DFT results

1. Be3Al2Si6O18 beryl: LAK G (polycrystalline average) 81.3 GPa, aggregate Young's modulus 213 GPa, isotropic Poisson's ratio 0.312, C11 320 GPa, C12 135 GPa, C13 125 GPa [experiment: shear modulus = 79.2 GPa (beryl, 298 K, Voigt-Reuss-Hill average), Poisson's ratio = 0.306 (beryl, single crystal, 298 K, sample of density 2.724 g/cm3, Hill average from single-crystal elastic constants, ultrasonic pulse), C11 = 304.2 GPa (beryl, single crystal, 298 K), C12 = 123.8 GPa (beryl, single crystal, 298 K), C13 = 118.5 GPa (hexagonal, single crystal, 298 K)]
2. cubic strontium difluoride: r2SCAN+D4 G (polycrystalline average) 35.8 GPa, aggregate Young's modulus 92.8 GPa, isotropic Poisson's ratio 0.295, C11 129 GPa, C12 48.8 GPa, C13 48.8 GPa [experiment: shear modulus = 35 GPa (cubic, 293 K, polycrystal average from single-crystal data), Young's modulus = 89 GPa, Poisson's ratio = 0.29 (cubic, 293 K, polycrystal average from single-crystal data), C11 = 124 GPa (cubic, single crystal, 298 K), C12 = 43.05 GPa (fluorite, single crystal, 300 K, ultrasonic)]
3. hP12-tungsten diboride: optB88-vdW G (polycrystalline average) 211 GPa, aggregate Young's modulus 518 GPa, isotropic Poisson's ratio 0.227, C11 580 GPa, C12 146 GPa, C13 191 GPa
4. H-phase Ti2CS: vdW-DF2 G (polycrystalline average) 112 GPa, aggregate Young's modulus 270 GPa, isotropic Poisson's ratio 0.207, C11 289 GPa, C12 84.6 GPa, C13 81.4 GPa [experiment: shear modulus = 129 GPa (polycrystal, sound velocity), Young's modulus = 292 GPa (hexagonal MAX phase, polycrystal, 298 K, sound velocities), Poisson's ratio = 0.16 (211 MAX phase)]
5. CeRu2Si2 (cerium ruthenium silicide) (I4/mmm): HSEsol G (polycrystalline average) 91.9 GPa, aggregate Young's modulus 226 GPa, isotropic Poisson's ratio 0.232, C11 293 GPa, C12 126 GPa, C13 70.5 GPa [experiment: C11 = 214.5 GPa (tetragonal ThCr2Si2-type, 300 K, elastic constants reported in earlier work), C12 = 67 GPa (tetragonal ThCr2Si2-type, 300 K, elastic constants reported in earlier work), C13 = 80.6 GPa (tetragonal ThCr2Si2-type, 300 K, elastic constants reported in earlier work)]
6. manganese tetraboride (MnB4) (P2_1/c): HSE06 G (polycrystalline average) 278 GPa, aggregate Young's modulus 632 GPa, isotropic Poisson's ratio 0.136, C11 583 GPa, C12 81.5 GPa, C13 109 GPa
7. C54-titanium disilicide: LAK G (polycrystalline average) 124 GPa, aggregate Young's modulus 294 GPa, isotropic Poisson's ratio 0.184, C11 350 GPa, C12 25.8 GPa, C13 87.6 GPa [experiment: shear modulus = 116.9 GPa (single crystal, Hill average of Nakamura's measured elastic constants), Young's modulus = 244 GPa (polycrystal, nanoindentation at 50 mN), Poisson's ratio = 0.24]
8. C14 Laves phase TiCr2: optB86b-vdW G (polycrystalline average) 71.0 GPa, aggregate Young's modulus 191 GPa, isotropic Poisson's ratio 0.347, C11 325 GPa, C12 149 GPa, C13 155 GPa
9. intermetallic CeRhIn5 (P4/mmm): BLYP G (polycrystalline average) 28.5 GPa, aggregate Young's modulus 72.2 GPa, isotropic Poisson's ratio 0.268, C11 94.3 GPa, C12 26.3 GPa, C13 34.7 GPa [experiment: C11 = 146.7 GPa (tetragonal HoCoGa5 type, single crystal, 300 K, resonant ultrasound spectroscopy), C12 = 45.8 GPa (tetragonal HoCoGa5 type, single crystal, 300 K, resonant ultrasound spectroscopy), C13 = 54 GPa (tetragonal HoCoGa5 type, single crystal, 300 K, resonant ultrasound spectroscopy)]
10. KNbO3 (Pm-3m): revPBE+D3 G (polycrystalline average) 117 GPa, aggregate Young's modulus 289 GPa, isotropic Poisson's ratio 0.230, C11 396 GPa, C12 69.6 GPa, C13 69.6 GPa [experiment: C11 = 255 GPa (cubic perovskite), C12 = 80 GPa (cubic, high-temperature cubic phase)]
11. beta-brass (CuZn): rev-vdW-DF2 G (polycrystalline average) 31.7 GPa, aggregate Young's modulus 87.4 GPa, isotropic Poisson's ratio 0.380, C11 128 GPa, C12 118 GPa, C13 118 GPa [experiment: shear modulus = 36.9 GPa (298 K, Hill average of single-crystal elastic constants, ultrasonic), Poisson's ratio = 0.356 (298 K, adiabatic, Hill average of single-crystal elastic constants, ultrasonic), C11 = 129.1 GPa (bcc, single crystal, ordered), C12 = 109.6 GPa (0 K, ultrasonic pulse-echo down to 4.2 K); CuZn (bcc): Young's modulus = 98.067 GPa (polycrystal)]
12. zinc-blende GaAs (F-43m): r2SCAN+rVV10 G (polycrystalline average) 47.9 GPa, aggregate Young's modulus 118 GPa, isotropic Poisson's ratio 0.237, C11 119 GPa, C12 52.9 GPa, C13 52.9 GPa [experiment: shear modulus = 46.6 GPa, Young's modulus = 120 GPa (zincblende), Poisson's ratio = 0.24, C11 = 118.77 GPa (zincblende, single crystal, 298 K, adiabatic), C12 = 53.8 GPa (zincblende, 300 K, recommended value)]
13. ZnAl2O4 spinel (Fd-3m): SCAN G (polycrystalline average) 112 GPa, aggregate Young's modulus 286 GPa, isotropic Poisson's ratio 0.280, C11 312 GPa, C12 168 GPa, C13 168 GPa [experiment: shear modulus = 95.1 GPa (gahnite, Voigt-Reuss-Hill average, Brillouin scattering), Young's modulus = 242 GPa (spinel, ceramic, fully dense), C11 = 295 GPa (spinel, single crystal, 298 K, Brillouin scattering), C12 = 163 GPa (spinel, single crystal, 298 K, Brillouin scattering)]
14. bismuth orthogermanate (Bi4Ge3O12) (I-43d): BEEF-vdW G (polycrystalline average) 39.0 GPa, aggregate Young's modulus 90.9 GPa, isotropic Poisson's ratio 0.166, C11 99.4 GPa, C12 18.3 GPa, C13 18.3 GPa [experiment: C11 = 115.8 GPa (single crystal, 298 K), C12 = 27 GPa (single crystal, 298 K)]
15. orthorhombic lanthanum gallium oxide: vdW-DF2 G (polycrystalline average) 66.9 GPa, aggregate Young's modulus 172 GPa, isotropic Poisson's ratio 0.286, C11 187 GPa, C12 91.3 GPa, C13 84.6 GPa
16. marcasite-type iron diselenide: BLYP G (polycrystalline average) 78.0 GPa, aggregate Young's modulus 184 GPa, isotropic Poisson's ratio 0.182, C11 187 GPa, C12 32.1 GPa, C13 62.5 GPa
17. 211 MAX phase Nb2AlC: r2SCAN+D4 G (polycrystalline average) 122 GPa, aggregate Young's modulus 300 GPa, isotropic Poisson's ratio 0.234, C11 332 GPa, C12 108 GPa, C13 125 GPa [experiment: shear modulus = 117 GPa, Young's modulus = 286 GPa, Poisson's ratio = 0.21 (polycrystal, ultrasonic speeds of sound)]
18. chalcopyrite ZnGeP2 (I-42d): AM05 G (polycrystalline average) 52.0 GPa, aggregate Young's modulus 128 GPa, isotropic Poisson's ratio 0.234, C11 129 GPa, C12 55.6 GPa, C13 57.1 GPa
19. tungsten tetraboride (WB4) (P6_3/mmc): r²SCAN G (polycrystalline average) 230 GPa, aggregate Young's modulus 552 GPa, isotropic Poisson's ratio 0.199, C11 581 GPa, C12 118 GPa, C13 101 GPa
20. rock-salt NaF (Fm-3m): MS2 G (polycrystalline average) 33.6 GPa, aggregate Young's modulus 82.7 GPa, isotropic Poisson's ratio 0.232, C11 110 GPa, C12 22.2 GPa, C13 22.2 GPa [experiment: shear modulus = 31 GPa (polycrystal, 298 K), Young's modulus = 77 GPa (polycrystal, 298 K), Poisson's ratio = 0.24, C11 = 108.5 GPa (4.2 K), C12 = 23.8 GPa (cubic, single crystal)]
21. orthorhombic calcium metagermanate perovskite: BLYP G (polycrystalline average) 92.0 GPa, aggregate Young's modulus 229 GPa, isotropic Poisson's ratio 0.246, C11 262 GPa, C12 95.1 GPa, C13 83.4 GPa [experiment: shear modulus = 109 GPa (perovskite, isotropic aggregate)]
22. chalcopyrite zinc tin diarsenide: B3LYP G (polycrystalline average) 33.9 GPa, aggregate Young's modulus 83.6 GPa, isotropic Poisson's ratio 0.232, C11 82.7 GPa, C12 36.2 GPa, C13 36.3 GPa [experiment: Young's modulus = 98 GPa]
23. wolframite-type magnesium wolframate: HSE06 G (polycrystalline average) 65.6 GPa, aggregate Young's modulus 171 GPa, isotropic Poisson's ratio 0.305, C11 231 GPa, C12 95.3 GPa, C13 101 GPa
24. palladium cobalt oxide delafossite: BLYP G (polycrystalline average) 83.6 GPa, aggregate Young's modulus 217 GPa, isotropic Poisson's ratio 0.300, C11 281 GPa, C12 103 GPa, C13 110 GPa